First-principles data

Compound & Space group & System & observed & Method & Remark & Result \\
\hline
alpha-quartz silica & #154 & +1.5% shear strain between [0001] and [11-20] & - & HSE & doubtful & hole effective mass (harmonic mean over directions) 3.171 m_0 \\
LiPbBr3 & Pm-3m & - & - & r²SCAN & - & hole effective mass (harmonic mean over directions) 0.165 m_0 \\
Au₂SiSe₃ & #36 & on the lattice of Ag2SiSe3 & - & r²SCAN & doubtful & hole effective mass (harmonic mean over directions) 0.871 m_0 \\
xenon & #229 & - & - & MGGAC & doubtful & hole effective mass (harmonic mean over directions) 2.365 m_0 \\
C₂₆H₁₂Se₈ & #2 & on the lattice of C26H12S8 & - & PBEsol+D3 & doubtful & hole effective mass (harmonic mean over directions) 0.832 m_0 \\
AgAlS2 & P3m1 & +1.5% shear strain between [1-100] and [0001] & - & DFT-LDA & - & hole effective mass (harmonic mean over directions) 0.692 m_0; E_strain 0.255 meV atom⁻¹; tangential stress 0.325 GPa \\
YAgSTe & #166 & - & - & r²SCAN+rVV10 & - & hole effective mass (harmonic mean over directions) 0.742 m_0 \\
C5H5NS3 & P-1 & - & - & optPBE-vdW & - & hole effective mass (harmonic mean over directions) 3.851 m_0 \\
BiGaSeO₆ & #149 & - & - & GGA-PBEsol & - & hole effective mass (harmonic mean over directions) 0.578 m_0; GH 67.78 GPa; VRH-averaged elastic modulus E 176.9 GPa; elastic stiffness constant C11 277.8 GPa; elastic stiffness constant C12 132.3 GPa; elastic stiffness constant C13 95.04 GPa \\
chromium sulfide bromide & #12 & - & CrSBr (orthorhombic FeOCl-type, Pmmn): ordered moment 3.09 μB (for Cr, 1.8 K, neutron powder diffraction) & r²SCAN+rVV10 & - & hole effective mass (harmonic mean over directions) 2.446 m_0; largest on-site spin moment 2.928 μ_B \\
HfZrSeO₅ & #6 & -1.5% uniaxial strain along [010] & - & MVS & doubtful & hole effective mass (harmonic mean over directions) 0.607 m_0 \\
B7As3Sb4 & R3 & - & - & HSE & - & hole effective mass (harmonic mean over directions) 0.226 m_0 \\
C₆H₁₀S₆ & #5 & at 6 GPa & - & r²SCAN+D3(BJ) & - & hole effective mass (harmonic mean over directions) 2.921 m_0 \\
Hf₂N₂Se & #194 & +0.8% biaxial strain in the (0001) plane & - & MS0 & - & hole effective mass (harmonic mean over directions) 0.410 m_0; E_strain 1.793 meV atom⁻¹; mean in-plane stress (negative in compression) 2.798 GPa \\
cristobalite-type germanium dioxide & #92 & +3.6% shear strain between [100] and [001] & - & r²SCAN & - & hole effective mass (harmonic mean over directions) 2.644 m_0; E_strain 2.726 meV atom⁻¹; tangential stress 1.651 GPa \\
ZrTi₃O₈ & #6 & +1.2% uniaxial strain along [010] & - & r²SCAN+rVV10 & - & hole effective mass (harmonic mean over directions) 1.494 m_0 \\
La₂AlLuO₆ & #6 & +1% uniaxial strain along [001] & - & WC & doubtful & hole effective mass (harmonic mean over directions) 1.984 m_0 \\
Pb₂SnCdTe₄ & #160 & R3m order with 30% unlike pairs & - & r²SCAN & - & hole effective mass (harmonic mean over directions) 0.241 m_0; relative energy E_rel (reference: R3̄m ordering) 1.785 meV atom⁻¹ \\
MgBeSi₂As₄ & #82 & -3% biaxial strain in the (001) plane & - & DFT-LDA & - & hole effective mass (harmonic mean over directions) 0.239 m_0; E_strain 13.64 meV atom⁻¹; mean in-plane stress (negative in compression) -3.630 GPa \\
C₆H₆INO & #4 & at 1 GPa & - & DFT-LDA & - & hole effective mass (harmonic mean over directions) 1.421 m_0 \\
CsRbNa2Cd2O4 & C2 & +1.2% biaxial strain in the (001) plane & - & GGA-PBEsol & - & hole effective mass (harmonic mean over directions) 1.226 m_0; E_strain 1.107 meV atom⁻¹; mean in-plane stress (negative in compression) 0.882 GPa \\
CdGa₄O₇ & #15 & - & - & r²SCAN & doubtful & hole effective mass (harmonic mean over directions) 1.617 m_0 \\
Ge₂H₆O₂S & #63 & -2.25% uniaxial strain along [010] & - & rVV10 & doubtful & hole effective mass (harmonic mean over directions) 1.184 m_0 \\
Li₁₂As₂BiP & #44 & -2.4% uniaxial strain along [010] & - & GGA-PBEsol & doubtful & hole effective mass (harmonic mean over directions) 0.405 m_0 \\